Computed values

According to PBEsol, trigonal InAu2Sb3 (indium gold antimonide) in P3m1 (P = 1.5 GPa) has a volume per atom of 29 Å³/atom.
According to PBEsol, orthorhombic Co-Cu-Al compound CoCu3Al3 in Imm2 ((100) plane strained biaxially by +2.25%) (remark: doubtful) has a half-trace of the in-plane stress tensor (compression negative) of 5.158 GPa.
At the MACE-MPA-0+D3(BJ) (machine-learned potential) level, trigonal Se in P3_221 ((0001) plane strained biaxially by -1.2%) (remark: doubtful: it relaxed to a cell whose proportions differ from the given one's by over 8%) shows a strain energy of 0.599 meV/atom and a half-trace of the in-plane stress tensor (compression negative) of -0.280 GPa.
At the PBEsol level, tetragonal Li2Fe2PAs in P4mm shows a unit-cell parameter a of 3.703 Å, a c lattice constant of 5.985 Å, a density ρ of 4.682 g cm⁻³, an avg. NN distance rNN of 2.369 Å, a minimum distance from P to its nearest neighbors of 2.196 Å and a longest P–X distance (X = first-shell neighbor) of 2.196 Å.
According to PBEsol, HfNbTi2O8 in Cmm2 (at 5 GPa) has a longest O–X distance (X = first-shell neighbor) of 2.060 Å and a relative volume variation of -2.119 %.
At the HSE06@PBE level, CdZnS2 in P3m1 shows a theoretical Eg of 2.3 eV.
At the MACE-MPA-0 (machine-learned potential) level, rhombohedral ScAl2GaO6 (scandium aluminum gallium oxide) in R3 shows a C44 of 90.37 GPa, a VRH Poisson's ratio of 0.288, an aggregate compressional wave velocity VP of 8.597 km s⁻¹, a transverse acoustic velocity vT in polycrystalline form of 4.687 km s⁻¹ and an elastic Debye temperature θD of 727.4 K.
According to PBEsol, rhombohedral In2GaAlO6 (indium gallium aluminum oxide) in R3 ((0001) plane strained biaxially by -1.2%) has an average electron effective mass of 0.23 m_e.
According to r²SCAN, WV3O8 in C2/m has a density ρ of 6.231 g cm⁻³, an avg. NN distance rNN of 1.927 Å, a unit-cell parameter a of 9.235 Å, a b lattice parameter of 5.818 Å, a c lattice constant of 4.611 Å and an interaxial angle β in the conventional cell of 90.94 deg.
According to LDA, LiScO2 in P41212 has a mh* (harmonic average over directions) of 4.308 m_e.
According to r²SCAN+rVV10, 1T-RhTe2 has a volume per atom of 24 Å³/atom. Experimentally, RhTe2 (Pa-3) has a volume of 22.27 Å³/atom (diffraction).
According to LDA, Cs2Cd2I3Br3 in R-3m has a volume per atom of 35 Å³/atom.
According to PBEsol, rhombohedral Pt-Co-Ni compound PtCoNi6 in R-3m has a formation energy of 0.1 eV/atom.
At the LDA level, monoclinic MgZn2O3 (magnesium zinc oxide) in Cm ((001) plane strained biaxially by -0.8%) shows a longest O–X distance (X = first-shell neighbor) of 1.960 Å and a strain component in the direction normal to (001) of 0.868 %.
According to MACE-MPA-0 (machine-learned potential), Ag6PbO5 in I4mm has a formation energy of -0.3 eV/atom.
At the PBE level, orthorhombic W3MoO12 (tungsten molybdenum oxide) in Pmmm (+1% strain along the [100] axis, no transverse cell relaxation) shows a strain energy of 2.398 meV/atom and a uniaxial normal stress (compression negative) of 5.604 GPa.
According to PBE, cubic NaSbF6 in Fm-3m has a Hill-averaged shear modulus GH of 8.48 GPa, a Hill Young's modulus EH of 22.84 GPa, a C11 of 62.59 GPa, a C12 of 5.79 GPa and a C44 of 2.58 GPa.
At the MACE-MPA-0 (machine-learned potential) level, TiTaSe2Te2 in Pm shows a bulk elastic modulus of 19 GPa.
At the PBE+D3 level, In2Al5As7 in I-4m2 (remark: doubtful: it includes the strain energy of another functional's geometry) shows a formation energy of -0.4 eV/atom.
At the vdW-DF level, Li2MnO2 in P-3m1 shows a magnetic moment per atom of 1.0 μB/atom.
According to PBE, Ta4WC5 in R-3m has a formation energy of -0.5 eV/atom.
At the PBEsol level, cubic MnFeTi4O8 (manganese iron titanium oxide) in F-43m ((001) plane strained biaxially by +2%) shows a magnetic moment per atom of 0.5 μB/atom.
At the PBE level, hexagonal H4AsF in P6_3mc shows an average electron effective mass of 0.60 m_e.
According to Tersoff (force field), orthorhombic Ge5Si in Imm2 ((001) plane strained biaxially by +1.5%) has a wavenumber of the lowest-lying optical phonon at the Brillouin zone centre (negative if imaginary) of 131.5 1/cm.
According to LDA, an ultrathin sheet of PbS (lead sulfide) has an EA of 3.1 eV.
At the PBE+D3(BJ) level, monoclinic SnPtS2Se2 in Pm shows a formation energy of -0.4 eV/atom.
At the PBEsol level, Na3As-type Li3P ((0001) plane strained biaxially by +2%) shows a strain energy of 4.191 meV/atom and a half-trace of the in-plane stress tensor (compression negative) of 2.235 GPa.
According to PET-OMAD-S (machine-learned potential), monoclinic Li2HfMoO6 (lithium hafnium molybdenum oxide) in C2 has a wavenumber of the lowest-lying optical phonon at the Brillouin zone centre (negative if imaginary) of 71.65 1/cm.
At the optB88-vdW level, monoclinic Sr2HfZrO6 (strontium hafnium zirconium oxide) in C2/m (remark: doubtful: it includes the strain energy of another functional's geometry) shows a total-energy difference E − E_Pmna of -0.490 meV/atom.
At the r²SCAN level, o-ZrRuP (+1% strain along the [001] axis, no transverse cell relaxation) shows a density of states N(E) averaged over approximately EF ± 0.4 eV of 0.528 states/eV per atom, a strain energy of 1.812 meV/atom and a uniaxial normal stress (compression negative) of 3.628 GPa.
At the PBE+D3(BJ) level, trigonal GaAl2PAs2 in P3m1 shows a theoretical Eg of 1.3 eV.
At the rev-vdW-DF2 level, monoclinic Nb3MoSe6Te2 in Pm shows a volume per atom of 23 Å³/atom.